First-principles data

[HSEsol] (100) ordered ZnSe₀.₈Te₀.₂ surface in I4̄m2, thickness t = 8.1 Å: calculated direct band gap = 2.536 eV
[GLLB-SC] (010) ordered Zr₀.₅Ti₀.₅O₂ surface in P2/c, thickness t = 11.0 Å: calculated direct band gap = 5.234 eV; vs measured: bulk Zr0.5Ti0.5O2 (alloy, Pbcn): band gap 3.65 eV (diffuse reflectance at room temperature)
[DFT-HSE06] (100) ordered Si₀.₅Sn₀.₅ surface in Pmm2, d_slab = 10.7 Å, hydrogen termination: calculated direct band gap = 1.490 eV
[HSE06@PBE] KF, (001)-oriented slab, approximately 14 Å thick, with Rb on the outermost K sites: calculated direct band gap = 6.698 eV
[DFT-HSE06] (101̄0) HfSiO₄ surface in P6₃mc, thickness t = 5.1 Å: calculated direct band gap = 6.068 eV
[DFT (LDA)] W2MoS5Se in Cm, sheet, 1 layer: calculated direct band gap = 1.722 eV
[PBE0@PBE] (010) orthorhombic BaCl₂ surface in Pnma, thickness t = 4.7 Å: calculated direct band gap = 7.953 eV
[DFT-PBEsol] (101̄0) hexagonal-diamond Ge surface in P6₃/mmc, d_slab = 10.4 Å, hydrogen termination: calculated direct band gap = 0.653 eV
[vdW-DF-cx] WSSe in P3̄m1: calculated direct band gap = 1.207 eV; vs measured: WSSe (alloy, P63/mmc): optical gap 1.77 eV (1 layer, micro-photoluminescence peak)
[HSE06@PBE] (111) vacancy-ordered double perovskite Cs₂PtI₆ surface, thickness t = 13.0 Å: calculated direct band gap = 1.562 eV; vs measured: bulk Cs2PtI6 (Fm-3m): optical gap 1.3 eV (powder, UV-vis-NIR with integrating sphere)
[HSE06@PBE] ordered GeSe₀.₅Te₀.₅ in P2₁/m, freestanding sheet, 1L: calculated direct band gap = 1.429 eV
[DFT-r2SCAN] (112̄0) ordered Cd₀.₅Zn₀.₅O surface in P3m1, thickness t = 5.1 Å: calculated direct band gap = 1.397 eV
[HSE06@PBE] SnPtS₂Se₂ in P2/m, freestanding sheet, 2L: calculated direct band gap = 1.746 eV
[DFT (LDA)] ordered BiSbSe₁.₅Te₁.₅ in Cm (remark: doubtful: the gap is so narrow that the bands may be crossed or inverted): calculated direct band gap = 0.172 eV
[HSE06@PBE] Na₄ZrCO₆ in C2: calculated direct band gap = 5.177 eV
[GLLB-SC] (0001) alpha-quartz SiO₂ surface, thickness t = 5.5 Å: calculated direct band gap = 7.531 eV; vs measured: bulk SiO2 (P42/mnm): optical gap 8.75 eV (single crystal, 290 K, optical absorption threshold)